DFT results

formula & symmetry & system & method & result & experimental value \\
\hline
BeGaBO$_{4}$ & #146 & - & DFT-HSE06 & calculated band gap 6.45 eV & - \\
CaCo2O4 & P21/m & - & DD-r2SCANH & excess of the least direct gap over the band gap by DD-r2SCANH 0.06 eV & - \\
YReB$_{2}$ & #62 & - & DFT-r2SCAN & net moment 0.00 μB per atom & - \\
KVO$_{3}$ & #57 & - & r2SCAN+U & calculated band gap 3.47 eV & band gap = 3.1 eV (powder, 295 K, diffuse reflectance) \\
SrSn$_{2}$Sb$_{2}$ & #164 & - & r2SCAN+rVV10 & density 5.53 g/cm³; cohesive energy 3.34 eV/atom; states at Fermi level 0.049 per eV per atom & - \\
Hf2Co3Ni & R-3m & - & DFT-r2SCAN & shear modulus 77 GPa; Young's modulus 201 GPa & - \\
CuNb$_{3}$O$_{8}$ & #2 & - & DFT-PBEsol & shear modulus 42 GPa; Young's modulus 117 GPa & - \\
Mg3ZnO4 & Pm-3m & - & the Bethe-Salpeter equation (on r2SCAN's bands) & binding energy of the lowest singlet exciton by the Bethe-Salpeter equation 0.335 eV; height of the lowest singlet exciton above the lowest triplet 34.0 meV; best-polarised oscillator strength of the first bright exciton 2.8 per nm³; total oscillator strength of the first bright exciton 2.76 per nm³; separation of the lowest singlet from the first that isn't dark 0.000 meV; height of the first bright exciton above the lowest singlet 0.000 meV & - \\
Sr$_{2}$Te$_{7}$O$_{16}$ & #1 & - & DFT-r2SCAN & density 5.04 g/cm³; energy above competing phases 74 meV/atom; cohesive energy 4.02 eV/atom & - \\
BiCu$_{7}$O$_{12}$ & #204 & - & r2SCAN+U & shear modulus 95 GPa; Young's modulus 245 GPa & - \\
CsTlSn2S3 & C2 & - & DFT-r2SCAN & electronic permittivity by r2SCAN 6.87 & - \\
Mg$_{2}$PbAs$_{2}$ & #62 & - & r2SCAN+rVV10 & bulk modulus 37 GPa & - \\
Cs$_{4}$BeBiAs (001) surface & #11 & - & r2SCAN+rVV10 & surface energy 0.18 J/m² & - \\
Fe2Co7Al2B8 & I-4m2 & (001) surface & DFT-r2SCAN & surface energy 2.15 J/m² & - \\
LiAg$_{3}$ & #194 & - & DFT-r2SCAN & density 8.29 g/cm³; energy above competing phases 1 meV/atom; cohesive energy 2.66 eV/atom; states at Fermi level 0.31 per eV per atom & - \\
SrTa$_{2}$O$_{6}$ & #123 & - & G0W0@r2SCAN, with spin-orbit coupling where it matters, at 300 K & density-of-states mass of the electrons by G0W0 0.72 mₑ & - \\